DFT results

intermetallic GdCoPb₅ (P4/mmm) (biaxial ε∥ = -1%, (001) plane) was studied in HSE06, where its cell volume per atom equals 27 Å3/atom. rubidium mercury fluoride (Rb₂HgF₆) (Fm-3m) (+1.6% [001] uniaxial strain) was studied in GGA-PBEsol, where its cell volume per atom equals 18 Å3/atom. β-quartz silicon dioxide was studied in LDA, where its cell volume per atom equals 13 Å3/atom. As measured, it has a volume of 13.23 Å³/atom (diffraction). Ni₄La₂Sb₂CN (C2/m) (-1.5% [010] uniaxial strain) was studied in HSE06, where its cell volume per atom equals 16 Å3/atom. Within vdW-DF2, wurtz-stannite CZGSe (biaxial ε∥ = -0.8%, (100) plane) is found to have a cell volume per atom of 25 Å3/atom. Experiment gives unstrained Cu2ZnGeSe4 (I-42m) a volume of 21.73 Å³/atom (diffraction). C₇H₆ClNO₂ (P-1) (at a pressure of 6 GPa) was studied in HSE06+D3, where its cell volume per atom equals 8 Å3/atom. Experimentally, C7H6ClNO2 (P-1) at ambient pressure has a volume of 10.99 Å³/atom (293 K, diffraction). intermetallic Sc₂Ir₂Al (Immm) was studied in PET-OMat-S (machine-learned potential), where its cell volume per atom equals 18 Å3/atom. hafnium titanium nitride (HfTiN) (P4/nmm) was studied in r²SCAN, where its cell volume per atom equals 14 Å3/atom. Within GFN1-xTB (tight binding), face-centered cubic platinum is found to have a cell volume per atom of 17 Å3/atom. In experiments on Pt (Fm-3m), the volume is 15.09 Å³/atom (diffraction). intermetallic Hf₅W₄ (I4/mmm) was studied in r²SCAN, where its cell volume per atom equals 19 Å3/atom. Within GGA-PBEsol, hexagonal SnNi₃ (at a pressure of 2 GPa) is found to have a cell volume per atom of 12 Å3/atom. Experiment gives SnNi3 (P63/mmc) at ambient pressure a volume of 12.89 Å³/atom (diffraction). intermetallic Ti₆NiPt (Pm-3) was studied in r2SCAN+rVV10, where its cell volume per atom equals 15 Å3/atom. C₃H₂₀N₄O₁₀ (Fmm2) was studied in r2SCAN+rVV10, where its cell volume per atom equals 8 Å3/atom. In experiments on it, the volume is 8.10 Å³/atom (diffraction). Mo2Al3 (I4/mmm) (+2.4% biaxial strain in the (001) plane) was studied in PET-MAD-S 1.6 (machine-learned potential), where its cell volume per atom equals 16 Å3/atom. NbP2 (P6/mmm) was studied in HSE06, where its cell volume per atom equals 14 Å3/atom. chromium tungsten phosphide (CrWP₈) (C2) was studied in r²SCAN, where its cell volume per atom equals 16 Å3/atom. Within PET-OMat-S (machine-learned potential), MoHf₃C₂N₂ (R-3m) is found to have a cell volume per atom of 12 Å3/atom. intermetallic HfNiPb (Pnma) was studied in r²SCAN, where its cell volume per atom equals 19 Å3/atom. Within HSE06+D3, tungsten(IV) selenide (WSe₂) (P-6m2) (biaxial ε∥ = +3%, (0001) plane) is found to have a cell volume per atom of 22 Å3/atom. In experiments on unstrained WSe2 (P63/mmc), the volume is 20.26 Å³/atom (diffraction). GeSe (P63/mmc) (-2.4% biaxial strain in the (10-10) plane) was studied in MACE-MPA-0 (machine-learned potential), where its cell volume per atom equals 23 Å3/atom. Measurements on unstrained GeSe (Pnma) find a volume of 22.91 Å³/atom (diffraction). Within r²SCAN, mercury zinc sulfide (Hg₃Zn₂S₅) (R3m) is found to have a cell volume per atom of 23 Å3/atom. Y2CBrCl (P1) was studied in HSE06+D3, where its cell volume per atom equals 23 Å3/atom. V3Se (I-42m) (+3% uniaxial strain along [001]) was studied in GGA-PBEsol, where its cell volume per atom equals 13 Å3/atom. intermetallic PdZn₂Al (P6₃/mmc) was studied in GGA-PBEsol, where its cell volume per atom equals 15 Å3/atom.